Simulation summary

Compound; Symmetry; Case; Functional; Remark; Result; experimental value
MnB2; P6/mmm; -; vdW-DF-cx; not the ground state; net magnetic moment μ 0.58 μB per atom; saturation moment per atom 0.0833 μB (AlB2 type, bulk magnetic measurements)
SrTiO3; P4mm; -; DFT-PBEsol; -; computed band gap 1.82 eV; SrTiO3 (perovskite, Pm-3m): band gap 3.3 eV
Hf2SSe2Te; P3m1; +2.4% biaxial strain in the (0001) plane; DFT (LDA); -; density of states N(E) averaged over approximately E_F ± 0.2 eV 0.152 states/eV per atom; -
HfTiZr2O8; I-42m; -1.5% biaxial strain in the (110) plane; DFT-PBE; -; low-frequency dielectric constant 41.3; -
Al3B5N8; Pmm2; -; r2SCAN+rVV10; -; computed band gap 3.25 eV; -
willemite-II Si3N4; -; -; GFN1-xTB (tight binding); -; computed direct band gap 4.871 eV; Si3N4 (γ, spinel, Fd-3m): band gap 5.05 eV
ordered Sn0.5Ge0.25Si0.25; Pmm2; +3% biaxial strain in the (001) plane, other dimensions held; PET-OMat-S (machine-learned potential); -; "elastic strain energy 16.46 meV atom⁻¹; average in-plane stress (tensile positive) 2.892 GPa"; -
PdSeS; P21/c; -1.6% biaxial strain in the (010) plane; DFT-PBEsol; doubtful: the gap is so narrow that the bands may be inverted; hole effective mass (harmonic mean over directions) 0.703 mₑ; -
H4MnO2Cl2; C2/m; -; HSEsol; -; maximum site-projected spin moment 4.583 Bohr magnetons; -
wurtzite MgO; -; +0.75% biaxial strain in the (0001) plane; PBE+D3; -; "elastic strain energy 0.462 meV atom⁻¹; average in-plane stress (tensile positive) 0.660 GPa"; -
GaAlSb2; P3m1; -; DFT-r2SCAN; -; cell volume per atom 29.2 A^3/atom; -
Ga2AlPAs2; Imm2; +0.5% biaxial strain in the (001) plane; DFT-PBE; doubtful; "one-third of the trace of the high-frequency dielectric tensor 11.57; long-wavelength refractive index n_∞ averaged over polarisation directions 3.402"; -
Mg2ZrSnO6; Fm-3m; -; rigid-ion Morse (force field); -; cell volume per atom 13.3 A^3/atom; -
Hf3ZrSe5Te3; Pm; -4.5% biaxial strain in the (001) plane, other dimensions held; r2SCAN+rVV10; -; "elastic strain energy 43.85 meV atom⁻¹; average in-plane stress (tensile positive) -6.265 GPa"; -
hcp Fe; P63/mmc; +0.75% biaxial strain in the (10-10) plane; SevenNet-0 (machine-learned potential); without LO-TO splitting; maximum zone-center phonon frequency (no LO-TO splitting) 190 cm⁻¹; -
ZnSnAsSb; R3m; +1% uniaxial strain along [1-100]; r2SCAN+SOC; doubtful; density of states N(E) averaged over approximately E_F ± 0.2 eV 0.025 states/eV per atom; -